DFT results

## InB3Sb4 (R3m)
DFT-LDA results
formation energy: 0.4 eV/atom

## CsCl-type AgZn
PET-OMat-S (machine-learned potential) results
formation energy: -0.1 eV/atom
experiment: formation enthalpy = -13 kJ/mol

## CaLi5 (P6/mmm)
DFT-LDA results
formation energy: 0.0 eV/atom

## CdHgSSe (R3m)
GGA-PBEsol results
formation energy: -0.4 eV/atom

## ZrNbSi2 (P21/m)
PET-OMat-S (machine-learned potential) results
formation energy: -0.8 eV/atom

## Sr2TiSnO6 (I4/m)
DFT-LDA results
formation energy: -3.1 eV/atom

## NaLaSn2O6 (Fm-3m)
MACE-MPA-0 (machine-learned potential) results
formation energy: -2.2 eV/atom

## ZrCu2Ag (Fm-3m)
SCAN results
formation energy: -0.1 eV/atom

## AuCuSn2 (Pnnm)
SCAN results
remark: doubtful: it includes the strain energy of another functional's geometry
formation energy: -0.1 eV/atom

## Ga2NP (P3m1)
DFT-LDA results
formation energy: -0.4 eV/atom

## TaSnSe4, 2D slab
GGA-PBEsol results
formation energy: -0.5 eV/atom

## NbTaV2Si4 (Pmmm)
PET-MAD-S 1.6 (machine-learned potential) results
formation energy: -0.2 eV/atom

## Ti2PdZn (P4/mmm)
MACE-MPA-0 (machine-learned potential) results
formation energy: -0.3 eV/atom

## In2GaAl2Sb5 (Cm)
GGA-PBEsol results
formation energy: -0.1 eV/atom

## InGa5P3As3 (Pm)
MACE-MPA-0+D3(BJ) (machine-learned potential) results
formation energy: -0.3 eV/atom

## MoPC (Pmm2)
GGA-PBE results
formation energy: 0.6 eV/atom

## Li2Cr3BiO8 (R-3m)
PBE+U results
formation energy: -2.1 eV/atom

## Ta3Mo4 (C2/m)
GGA-PBEsol results
remark: doubtful: it includes the strain energy of another functional's geometry
formation energy: -0.2 eV/atom

## Pt4CoAl3 (P3m1)
GGA-PBEsol results
formation energy: -0.5 eV/atom

## Y3Ni2GeSi (Pbcm)
GGA-PBE results
formation energy: -0.7 eV/atom

## Hg2Cd4Se5Te (P3m1)
GGA-PBEsol results
formation energy: -0.4 eV/atom

## Cd2HgTe3 (C2221)
MACE-MPA-0 (machine-learned potential) results
formation energy: -0.4 eV/atom

## In2GaAsSb2 (P3m1)
GGA-PBE results
formation energy: -0.2 eV/atom

## WP (P-6m2)
BLYP results
formation energy: -0.2 eV/atom